Computed values

1. Ba2LaRuO6 in #148, substitutional Se on the Ru site (Se_Ru), 1 out of 4: r²SCAN (remark: not the ground state) total spin magnetic moment of the cell 8 μB, highest spin magnetic moment among all atomic sites 1.650 μB
2. SrNiSiN in #129: SevenNet-0 (machine-learned potential) (remark: doubtful: it relaxed to a cell whose proportions differ from the given one's by over 8%) ΔE_f -0.70 eV per atom
3. SrPbZn2O2S2 in P3m1, sheet, 1 layer: DFT-LDA ΔE_f -1.37 eV per atom
4. Y3ZrRh4 in P4/mmm, neutral Y vacancy (14-fold site), 32-atom cell: r²SCAN mean outward relaxation of the nearest neighbours around the defect -0.002 angstrom, greatest distance moved by any host atom 0.262 angstrom
5. ThPtAl in #189: GGA-PBEsol cell volume per atom 20.8 Å3/atom
6. BaOsF6 in R-3m: SevenNet-l3i5+D3(BJ) (machine-learned potential) C44 15.00 GPa, Poisson's ratio ν_H in the Hill approximation 0.339, aggregate compressional wave velocity V_P 3.492 km s⁻¹, polycrystalline shear wave velocity 1.723 km s⁻¹, Debye temperature from elastic constants 232.1 K
7. Ti4AuAg in P4/mmm, neutral Ti vacancy (next to 4 Au and 8 Ti), 24-atom cell: r²SCAN mean outward relaxation of the nearest neighbours around the defect -0.040 angstrom, greatest distance moved by any host atom 0.094 angstrom
8. SrAu5Ga in #119: r²SCAN density of states N(E) averaged over approximately E_F ± 0.2 eV 0.291 states/eV per atom
9. Yb4Rh7Sb6 in #229: r²SCAN unit-cell parameter a 8.718 angstrom [lab value: a = 8.659 Å (single crystal, single-crystal X-ray diffraction)]
10. trinickel aluminide in #59, (100) facet, 6.1 Å thin film: PET-OMat-S (machine-learned potential) surface energy 1.86 J m⁻²
11. Al2Te5 in C2/m: HSE06+D3 theoretical minimum direct energy gap 1.919 eV
12. Ti3Au2In in P4/mmm, neutral Ti-on-In antisite, 24-atom cell: TASK (remark: doubtful) total spin magnetic moment of the cell 19.36 μB